{"formula": "tetragonal ZrCuSi2", "sg": "P4/nmm, no. 129", "case": "Li(Cu) center, sublattice concentration 1/8", "xc": "PET-OMat-S (machine-learned potential)", "substitution energy [eV]": 0.10}
{"formula": "rhombohedral Cd3HgZn3S7", "sg": "R3m, no. 160", "case": "Va(Zn)[0] center (site 1 of 3), supercell size: 42 atoms", "xc": "r²SCAN", "mean outward shift of the defect site's first shell of neighbours [Å]": 0.071, "largest shift of a host atom [Å]": 0.256}
{"formula": "In4Ga3Sb7", "sg": "I-4m2", "case": "Ge substituting for Ga (site 2 of 2), 1 in 6", "xc": "r²SCAN+D3(BJ)", "remark": "doubtful: it includes the strain energy of another functional's geometry", "substitution energy [eV]": 1.16}
{"formula": "tetragonal ZrIrRhIn", "sg": "I-4m2, no. 119", "case": "Va(Ir)[0] center, 32-atom supercell, elemental reference states", "xc": "BEEF-vdW", "remark": "doubtful: it includes the strain energy of another functional's geometry", "formation energy [eV]": 1.78}
{"formula": "tetragonal VSn2", "sg": "I4/mcm, no. 140", "xc": "HSE", "remark": "doubtful: it includes the strain energy of another functional's geometry", "formation energy [eV per atom]": -0.06}
{"formula": "In2BP3", "sg": "I-4m2", "case": "(100) surface, 3.7 Å film", "xc": "HSE", "calculated band gap [eV]": 1.32}
{"formula": "DyTiGe", "case": "slab cut parallel to the (001) plane, ~8 Å thick, outermost Dy replaced by Sc", "xc": "HLE17", "remark": "doubtful", "work function [eV]": 3.27}
{"formula": "rhombohedral AlSiTe", "sg": "R-3m, no. 166", "case": "freestanding sheet, layer number N = 1", "xc": "r²SCAN+rVV10", "mean distance to the nearest neighbour [Å]": 2.498, "height between the outermost atoms [Å]": 8.182, "lattice constant a [Å]": 3.994}
{"formula": "tetragonal Fe3GaAl2", "sg": "P4/mmm, no. 123", "case": "Co(Fe) center (14-fold site), sublattice concentration 1/12", "xc": "PBEsol+DMFT", "largest lasting moment of a d shell in the paramagnet [μB]": 0.672, "largest instantaneous moment of a d shell [μB]": 1.772}
{"formula": "tetragonal WRhPt (110) surface", "sg": "I4mm, no. 107", "case": "11.7 Å thick", "xc": "r²SCAN", "density of states within about 0.2 eV of the Fermi level [states/eV per atom]": 0.860}
{"formula": "cubic V4Co3Ru", "sg": "Im-3m, no. 229", "xc": "PET-OMat-S (machine-learned potential)", "energy of mixing from VRu and VCo in the Pm-3m structure [meV/atom]": 12.80}
{"formula": "Ta2GaC MAX phase", "sg": "P6_3/mmc, no. 194", "case": "Sb(Ga) center, sublattice concentration 1/8", "xc": "r²SCAN+D3(BJ)", "density of states within about 0.4 eV of the Fermi level [states/eV per atom]": 0.365}
{"formula": "triclinic In4Ta4CO15", "sg": "P1, no. 1", "xc": "r²SCAN+D3(BJ)", "calculated widest gap near the Fermi level [eV]": 1.483, "calculated gap between filled and empty levels [eV]": 1.483}
{"formula": "triclinic copper tungstate", "sg": "P-1, no. 2", "xc": "r²SCAN", "remark": "not the ground state", "volume [Å³ per atom]": 11.1, "lab value": "volume 11.02 Å³/atom (diffraction)"}
{"formula": "ScAuIn", "sg": "P63/mmc", "xc": "r²SCAN", "volume [Å³ per atom]": 20.2}
{"formula": "tetragonal BaPt2Al2", "sg": "P4/nmm, no. 129", "xc": "r²SCAN", "lattice constant a [Å]": 4.477, "lattice constant c [Å]": 10.50, "density [g/cm³]": 9.178, "mean distance to the nearest neighbour [Å]": 2.733, "shortest distance between two atoms [Å]": 2.534}
{"formula": "monoclinic Ba2Al", "sg": "C2/m, no. 12", "xc": "PET-MAD-S 1.6 (machine-learned potential)", "lowest optical phonon at the zone centre (negative if imaginary) [cm⁻¹]": 45.62}
{"formula": "merenskyite (palladium ditelluride)", "case": "Se(Te) center, sublattice concentration 1/36", "xc": "r²SCAN+SOC", "remark": "doubtful: it includes the strain energy of another functional's geometry", "substitution energy [eV]": 0.10}
{"formula": "orthorhombic BaSr2O3 (100) surface", "sg": "Immm, no. 71", "case": "9.2 Å thick", "xc": "HSE", "calculated smallest direct gap [eV]": 2.543}
{"formula": "Hg2Mg2BeSe3Te2", "sg": "Cm", "xc": "r²SCAN", "mean distance from Be to its 4 nearest neighbours [Å]": 2.388, "mean distance from Mg to its 4 nearest neighbours [Å]": 2.672}
{"formula": "tetragonal PbGe3Te12", "sg": "I4/mmm, no. 139", "xc": "SG4", "calculated band gap [eV]": 0.00}
{"formula": "WNi3", "sg": "P63/mmc", "xc": "vdW-DF-cx", "density of states within about 0.2 eV of the Fermi level [states/eV per atom]": 0.950}
{"formula": "trigonal silver aluminium sulfide", "sg": "P3m1, no. 156", "case": "Bi(Ag) center, sublattice concentration 1/9", "xc": "GW (G₀W₀@r²SCAN)", "calculated gap between filled and empty levels [eV]": 0.734}
{"formula": "orthorhombic indium monosulfide", "sg": "Pnnm, no. 58", "case": "Ni(S) center, sublattice concentration 1/16", "xc": "AM05", "remark": "doubtful: it includes the strain energy of another functional's geometry", "substitution energy [eV]": 2.91}
{"formula": "TiMoN", "sg": "P4/nmm", "case": "neutral Ti vacancy, 24-atom cell, from the pure elements", "xc": "vdW-DF-C09", "remark": "doubtful: it includes the strain energy of another functional's geometry", "formation energy [eV]": 4.69}
{"formula": "trigonal SnGe5Se5Te", "sg": "P3m1, no. 156", "case": "Va(Sn)[0] center, 48-atom supercell, elemental reference states", "xc": "HSE", "remark": "doubtful: it includes the strain energy of another functional's geometry", "formation energy [eV]": 0.07}
{"formula": "trigonal Cd6S4SeTe", "sg": "P3m1, no. 156", "case": "Va(Cd)[0] center (site 4 of 6), supercell size: 36 atoms", "xc": "DFT-LDA", "remark": "doubtful", "net spin moment of the cell [μB]": 0.231, "largest spin moment on one atom [μB]": 0.130}
{"formula": "Ca2BiF", "sg": "P21/c", "case": "(001) surface, 13.8 Å film", "xc": "HISS", "electron affinity [eV]": 2.04}
{"formula": "Al2Ga2NPAs2", "sg": "C2", "xc": "r²SCAN0", "energy of mixing from Ga4NPAs2 and Al4NPAs2 in the I-42m structure [meV/atom]": -2.395}
{"formula": "trigonal ordered Sr0.5Ca0.5AuSn (11-20) surface", "sg": "P-3m1, no. 164", "case": "9.6 Å thick", "xc": "optB86b-vdW", "remark": "doubtful: it includes the strain energy of another functional's geometry", "surface energy [J/m²]": 1.00}
{"formula": "pyrochlore scandium disilicate", "xc": "GGA-PBEsol", "volume [Å³ per atom]": 9.1, "lab value": "Sc2Si2O7 (C2/m): volume 11.47 Å³/atom (diffraction)"}
{"formula": "A15 Mo3Si", "sg": "Pm-3n", "case": "Cu substituting for Mo, 1 in 24", "xc": "r²SCAN", "density of states within about 0.4 eV of the Fermi level [states/eV per atom]": 0.486}